When Rb2Zn3S4 (No. 72) is calculated with DFT (r2SCAN), the formation energy is -1.2 eV/atom.

When RbZr4N5 (No. 186) is calculated with r²SCAN+rVV10, the formation energy is -1.7 eV/atom.

We ran DFT-PBEsol on Y2PdZn (No. 225) and found that its formation energy is -0.6 eV/atom.

We ran r²SCAN+rVV10 on La4C2Br5 (No. 71) and found that its formation energy is -1.7 eV/atom.

When LiBaIr (No. 129) is calculated with r²SCAN+rVV10, the formation energy is 0.0 eV/atom.

We ran DFT (r2SCAN) on CrFeP2 (No. 11) and found that its formation energy is -0.4 eV/atom.

When CsLaSiS4 (Pnma) is calculated with r²SCAN+rVV10, the formation energy is -1.7 eV/atom.

When NbSBr (No. 160) is calculated with DFT (r2SCAN), the formation energy is -1.3 eV/atom.

When BeSiP2 (No. 122) is calculated with r²SCAN+rVV10, the formation energy is -0.5 eV/atom.

When BaBe2N2 (No. 140) is calculated with DFT (r2SCAN), the formation energy is -1.1 eV/atom.

When CaTh3Ni4 (No. 59) (treated as non-magnetic) is calculated with r²SCAN+rVV10, the formation energy is -0.3 eV/atom.

When W8Si16H (No. 25) (treated as non-magnetic) is calculated with DFT (r2SCAN), the formation energy is -0.2 eV/atom.

We ran rev-vdW-DF2 on CaTiCl6 (No. 148) and found that its formation energy is -2.0 eV/atom.

When HoPtSn (No. 189) is calculated with DFT (r2SCAN), the formation energy is -1.2 eV/atom.

When HgW2Te4 (Pm) is calculated with vdW-DF3-opt2, the formation energy is 0.0 eV/atom.

We ran DFT (r2SCAN) on CaNiN (No. 131) and found that its formation energy is -0.8 eV/atom.

When AcAuZn (P63/mmc) is calculated with DFT (r2SCAN), the formation energy is -0.7 eV/atom.

When BeGa2Se4 (No. 82) is calculated with HSE06+D3, the formation energy is -0.8 eV/atom.

When AgSe (Fm-3m) is calculated with DFT (r2SCAN), the formation energy is -0.1 eV/atom.

When Ca5Sb3 (No. 193) is calculated with DFT-PBE, the formation energy is -1.0 eV/atom.

We ran DFT (r2SCAN) on Ce2SnS5 (No. 55) and found that its formation energy is -1.7 eV/atom.

When LaBO3 (Pnma) is calculated with r²SCAN+rVV10, the formation energy is -3.4 eV/atom.

We ran r²SCAN+rVV10 on Cs3TlCl4 (No. 229) and found that its formation energy is -2.0 eV/atom.

When Hf4CS (No. 62) is calculated with DFT (r2SCAN), the formation energy is -0.9 eV/atom.

When Mg3Si2O5(OH)4 (No. 157) is calculated with DFT (r2SCAN), the formation energy is -2.4 eV/atom. In experiments on Mg3Si2O5(OH)4 (serpentine), the formation enthalpy is -1043 kcal/mol (298 K).

When ThPtIn (No. 189) is calculated with DFT (r2SCAN), the formation energy is -1.1 eV/atom.

We ran DFT-PBE on C15 YIr2 (No. 227) and found that its formation energy is -0.8 eV/atom. When YIr2 (Fd-3m) is measured, the formation enthalpy is -178.2 kJ/mol (powder, direct synthesis calorimetry at 1473 K).

When Cu3VSe4 (P-43m) is calculated with r²SCAN+rVV10, the formation energy is -0.5 eV/atom.

When MgNiAs (No. 62) is calculated with DFT (r2SCAN), the formation energy is -0.5 eV/atom.

We ran DFT (r2SCAN) on GdS (Fm-3m) and found that its formation energy is -2.3 eV/atom. Experimentally, GdS (Fm-3m) has a formation enthalpy of -440 kJ/mol (298 K, solution calorimetry).

When Ca2NdMg4Ge4 (No. 44) is calculated with DFT (r2SCAN), the formation energy is -0.6 eV/atom.

When SrN2 (I4/mmm) is calculated with r²SCAN+rVV10, the formation energy is -0.7 eV/atom.